ordered ZnS0.5Se0.5 in R-3m / GGA-PBE / atomic volume: 17.9 Å^3/atom
Na2AgCuO4 in Amm2, biaxially strained by +1% in the (100) plane / SevenNet-0 (machine-learned potential) / atomic volume: 15.2 Å^3/atom
InTe in Pnnm / MACE-MPA-0 (machine-learned potential) / formation energy from the elements: -0.29 eV per atom; vs observed: InTe (I4/mcm): formation enthalpy -17.2 kcal/mol (298 K)
SrSnHfZrO6 in R3m, biaxially strained by -1.5% in the (0001) plane / GGA-PBE / hole conductivity effective mass (directional harmonic mean): 1.181 m_e / elastic strain energy: 5.865 meV/atom / average in-plane stress (tensile positive): -4.116 GPa
Fe7Co4Ni3 in P4mm, +1.5% shear strain between [110] and [001] / MACE-MPA-0 (machine-learned potential) / elastic strain energy: 1.072 meV/atom / shearing stress (τ): 1.951 GPa
GaAlNSb in Pmm2 / PET-OMAD-S (machine-learned potential) / B0: 76 GPa
ordered AlP0.5As0.5 in Cm / GFN1-xTB (tight binding) (remark: without LO-TO splitting) / highest Γ-point phonon frequency: 400 cm⁻¹
SnCO4 in Cc, +1% biaxial strain in the (001) plane / GGA-PBEsol / elastic strain energy: 0.515 meV/atom / average in-plane stress (tensile positive): 1.047 GPa
Pb4C3Ge in P-4m2 / DFT-LDA / atomic volume: 19.8 Å^3/atom
TaReSe4 in P-6m2, at a pressure of 1.5 GPa / PBE+D3(BJ) / lattice parameter along the a axis: 3.361 angstrom / cell parameter along the c axis: 12.11 angstrom / mass per unit volume: 9.576 g/cm³ / average nearest-neighbor distance ⟨dNN⟩: 2.547 angstrom / d_min(Se–first shell): 2.517 angstrom / maximum first-shell Se–neighbour separation r_max: 2.578 angstrom
HfVNiSi2 in I-4m2 / GGA-PBEsol / formation energy from the elements: -0.55 eV per atom
CZTS in I-4 / PET-OMAD-S+D3(BJ) (machine-learned potential) / atomic volume: 18.8 Å^3/atom; vs observed: volume 20.02 Å³/atom (293 K, diffraction)